Computed values

| Compound | Symmetry | Method | Remark | Result | observed |
|---|---|---|---|---|---|
| Ru2Ni | C2/m | MACE-MPA-0 (machine-learned potential) | without LO-TO splitting | maximum zone-center phonon frequency (no LO-TO splitting) 210 cm-1 | - |
| β-Li3Sb | - | GW (G₀W₀@PBE) | - | computed direct gap Eg,dir 3.236 eV | Li3Sb (Fm-3m): smallest direct gap = 3.1 eV (film, optical) |